With PET-OMat-S (machine-learned potential), we obtain for Al2SiTe (space group I-42d) a ΔHf of -0.15 eV atom⁻¹.

Calculations on MgWSe4 (space group P2/c) with DFT (PBEsol) yield a ΔHf of -0.42 eV atom⁻¹.

With DFT (PBEsol), we obtain for ZrVW (space group Imma) a ΔHf of -0.08 eV atom⁻¹.

With DFT (r2SCAN), we obtain for Ta2Nb3CN4 (space group P-6m2) a ΔHf of -1.15 eV atom⁻¹.

With TM, we obtain for CuAg2Al3S6 (space group C2) a ΔHf of -0.71 eV atom⁻¹.

Calculations on Ca2BiIO6 (space group R3) with AM05 (remark: doubtful: it relaxed to a cell whose proportions differ from the given one's by over 8%) yield a ΔHf of -1.77 eV atom⁻¹.

With optB88-vdW, we obtain for W3Nb (space group Ama2) (remark: doubtful: it includes the strain energy of another functional's geometry) a ΔHf of 0.07 eV atom⁻¹.

With OFR2, we obtain for Ni2P (space group Fm-3m) a ΔHf of -0.51 eV atom⁻¹. As measured, Ni2P (P-62m) has a formation enthalpy of -44 kcal/mol (298 K).

With vdW-DF2, we obtain for AgCuCdGeSe2S2 (space group C2) a ΔHf of -0.42 eV atom⁻¹.

Calculations on Ta2HfMoP4 (space group Pmm2) with MACE-MPA-0 (machine-learned potential) yield a ΔHf of -0.86 eV atom⁻¹.

With PET-OMAD-S (machine-learned potential), we obtain for ordered Mg0.5Cd0.5Se0.5Te0.5 (space group I2_12_12_1) a ΔHf of -0.73 eV atom⁻¹.

With PET-OMat-S (machine-learned potential), we obtain for ZrW2C (space group P6_3/mmc) a ΔHf of 0.02 eV atom⁻¹.

Calculations on ordered Mg0.5Cd0.5HfO3 (space group Amm2) with MACE-MPA-0 (machine-learned potential) yield a ΔHf of -2.88 eV atom⁻¹.

Calculations on ordered Ga0.5Al0.5As0.5Sb0.5 (space group R3m) with DFT (r2SCAN) yield a ΔHf of -0.35 eV atom⁻¹.

Calculations on TaNb2AsP2 (space group Imm2) with SG4 yield a ΔHf of -0.98 eV atom⁻¹.

Calculations on BaAg2ZnSn (space group Imm2) with r2SCAN+SOC yield a ΔHf of -0.32 eV atom⁻¹.

With PBEsol+D3(BJ), we obtain for ZnSiN2 (space group I-42d) (remark: doubtful: it includes the strain energy of another functional's geometry) a ΔHf of -0.99 eV atom⁻¹.

With r2SCAN+rVV10, we obtain for CuAl2-type Fe2B a ΔHf of -0.26 eV atom⁻¹. In experiments on it, the formation enthalpy is -66.89 kJ/mol (powder, 298 K).

Calculations on Na2SrSnTe4 (space group I-42m) with hybrid DFT (HSE06) yield a ΔHf of -0.97 eV atom⁻¹.

Calculations on Nb3TiRh2 (space group P4mm) with DFT (r2SCAN) yield a ΔHf of -0.35 eV atom⁻¹.

With DFT (PBEsol), we obtain for YGeS (space group P4/nmm) a ΔHf of -1.44 eV atom⁻¹.

Calculations on SnWS2Te2 (space group P-6m2) with DFT (PBEsol) (remark: doubtful: it includes the strain energy of another functional's geometry) yield a ΔHf of -0.12 eV atom⁻¹.

Calculations on LaPdGe (space group I4_1md) with hybrid DFT (HSE06) yield a ΔHf of -1.08 eV atom⁻¹.

With r2SCAN+rVV10, we obtain for Ti4NiAg (space group Cmmm) a ΔHf of -0.10 eV atom⁻¹.

With PET-OMat-S (machine-learned potential), we obtain for Ta6Ge2P (space group P-62m) a ΔHf of -0.45 eV atom⁻¹.

With r2SCAN-L, we obtain for Zr2NiAu (space group P4mm) (remark: doubtful: it includes the strain energy of another functional's geometry) a ΔHf of -0.37 eV atom⁻¹.

Calculations on Mg6NbV2Pb3 (space group C2/m) with MACE-MPA-0 (machine-learned potential) yield a ΔHf of 0.21 eV atom⁻¹.

With r2SCAN+D4, we obtain for Sr2La2O2Te3 (space group C2/m) (remark: doubtful: it includes the strain energy of another functional's geometry) a ΔHf of -2.53 eV atom⁻¹.

Calculations on ordered Cd0.2Zn0.8O (space group C2/m) with MACE-MPA-0 (machine-learned potential) yield a ΔHf of -1.35 eV atom⁻¹.

Calculations on SnZrSi2O7 (space group C2) with SevenNet-0 (machine-learned potential) yield a ΔHf of -2.66 eV atom⁻¹.

With PBEsol+SOC, we obtain for Nb2Ga (space group I4/mmm) a ΔHf of -0.22 eV atom⁻¹.

Calculations on Li3PSSe3 (space group Cm) with DFT (PBEsol) yield a ΔHf of -0.80 eV atom⁻¹.